Ge5SiP6 (Cm), +2.4% uniaxial strain along [100], other dimensions held by LDA => calculated smallest direct gap 0.514 eV
CdSSeZn (Amm2, no. 38), on the lattice of PbZnSSe by rev-vdW-DF2 => mean distance to the nearest neighbour 2.668 Å, mean distance from the Cd site to its 6 nearest neighbours 2.916 Å
As4SSe5, 2D slab by PBEsol => mean electron effective mass 0.10 m_e
CdO4Zn3 (Cm, no. 8) by LAK => calculated smallest direct gap 0.963 eV; vs measured: CdO4Zn3 (alloy, P63mc): band gap = 2.46 eV (film, near-band-edge luminescence)
B2 AgZn by PBE => volume 15.9 Å³/atom; vs measured: volume = 15.72 Å³/atom (diffraction)
Al5NP4 (R3m) by MACE-MPA-0 (machine-learned potential) => formation energy -0.62 eV/atom
Ge2SiSn (I-42d, no. 122) by PBE (remark: doubtful: the gap is so narrow that the bands may be crossed or inverted) => calculated smallest direct gap 0.059 eV
O6SnSr2Zr (Amm2, no. 38) by MACE-MPA-0 (machine-learned potential) => bulk modulus 134 GPa
LiO2Rb3 (Pn-3m, no. 224) by r²SCAN+rVV10 => hole mass (harmonic mean over directions) 3.214 m_e
rhombohedral BaO3Ti, -1.6% biaxial strain in the (10-10) plane by PBE => mean electron effective mass 0.83 m_e; vs measured: BaO3Ti (P4mm): electron mass = 6.5 m_e (n-type)
CoMn (P4/mmm, no. 123), -1% biaxial strain in the (110) plane by LDA (VWN) => net magnetic moment 0.25 μB/atom
In3GaSe3S (P3m1), +1.2% biaxial strain in the (0001) plane by PBE+D3(BJ) => volume 27.7 Å³/atom
S3TeTi2 (P3m1, no. 156), +2% biaxial strain in the (0001) plane by LDA => calculated band gap 0.00 eV
β′-CuZn by rVV10 => volume 13.2 Å³/atom; vs measured: volume = 12.77 Å³/atom (diffraction)
MgI2, sheet, +1.6% uniaxial strain in its plane, at right angles to a shortest lattice vector by PBEsol => mean distance to the nearest neighbour 2.907 Å, height between the outermost atoms 3.319 Å, shortest distance from I to its first shell of neighbours 2.907 Å, longest distance from I to its first shell of neighbours 2.932 Å, transverse strain in the plane -0.395 %
Se7TeW4 (Cm, no. 8) by TASK => calculated band gap 1.16 eV
CoNi2Si4Ti (Pm, no. 6) by WC => volume 12.6 Å³/atom
BrLuS (Pmmn, no. 59) by HSE03 => calculated smallest direct gap 3.634 eV
CuPt-ordered Ga2AsSb (R3m) by MS2 => density of states within about 0.2 eV of the Fermi level 0.014 states/eV per atom
Pb3Ge7C2 (Cm) by r²SCAN => volume 22.8 Å³/atom
Pt3Se8Sn (C2/m, no. 12) by PBE+D3(BJ) => density of states within about 0.4 eV of the Fermi level 0.221 states/eV per atom
FeNi2 (Fmmm, no. 69) by PBE => density of states within about 0.4 eV of the Fermi level 0.981 states/eV per atom, spin polarisation near the Fermi level -56.02 %, largest spin moment on one atom 2.701 μB
BrNSr2 (R-3m, no. 166), on the lattice of Sr2NCl by HSE06@PBE => calculated band gap 2.96 eV
CdCl2-type Cl2Co, -2.25% biaxial strain in the (0001) plane by r²SCAN => net magnetic moment 1.00 μB/atom